Calculated properties

1. hexagonal Pd2Si, biaxially strained by -2% in the (11-20) plane: HISS mean atomic volume 13.7 Å³ per atom [experiment: unstrained Pd2Si (P-62m): volume 13.94 Å³/atom (diffraction)]
2. tetragonal WZr2Si2 (P4/mbm, #127), biaxially strained by +2.4% in the (001) plane: TM mean atomic volume 17.2 Å³ per atom
3. monoclinic Ag5CuAs2S8 (C2, #5), at 1.5 GPa: r2SCAN mean atomic volume 21.2 Å³ per atom
4. NiCu2Al3 (P4/mmm): OFR2 mean atomic volume 12.4 Å³ per atom
5. orthorhombic In2PdNi (Pmmm, #47), chemically ordered, Pmmm: r2SCAN mean atomic volume 16.3 Å³ per atom
6. orthorhombic NbBiO4 (Cmc21, #36), biaxially strained by +0.75% in the (001) plane: r2SCAN mean atomic volume 14.0 Å³ per atom [experiment: unstrained NbBiO4 (P-1): volume 13.55 Å³/atom (diffraction)]
7. rock-salt ZrC (Fm-3m): r2SCAN mean atomic volume 13.1 Å³ per atom [experiment: volume 12.98 Å³/atom (298 K, diffraction)]
8. monoclinic C20H12Br2N4O4 (Cc, #9): SevenNet-l3i5+D3(BJ) (machine-learned potential) mean atomic volume 10.7 Å³ per atom
9. hexagonal ZnLaGe (P63/mmc, #194): OFR2 mean atomic volume 22.4 Å³ per atom
10. Sb8S9 (R-3m): rev-vdW-DF2 mean atomic volume 25.1 Å³ per atom
11. cubic SnFe4Co8Si3 (Pm-3m, #221): PBEsol mean atomic volume 11.2 Å³ per atom
12. In6PAs5 (C222), +3% biaxial strain in the (100) plane: GFN1-xTB (tight binding) mean atomic volume 28.2 Å³ per atom
13. monoclinic C4H8N2O4 (C2/m, #12), at 8 GPa: r2SCAN+D3(BJ) mean atomic volume 7.4 Å³ per atom [experiment: C4H8N2O4 (C2/m) at ambient pressure: volume 9.35 Å³/atom (diffraction)]
14. Cd2Zn3Se3Te2 (R3m): HSE06 mean atomic volume 27.8 Å³ per atom
15. CaZnSe2 (I-42d): MACE-MPA-0 (machine-learned potential) (remark: doubtful: it relaxed to a cell whose proportions differ from the given one's by over 8%) mean atomic volume 27.0 Å³ per atom
16. monoclinic Y8Te3 (C2/m, #12), biaxially strained by +1% in the (100) plane: PET-OMAD-S (machine-learned potential) mean atomic volume 29.0 Å³ per atom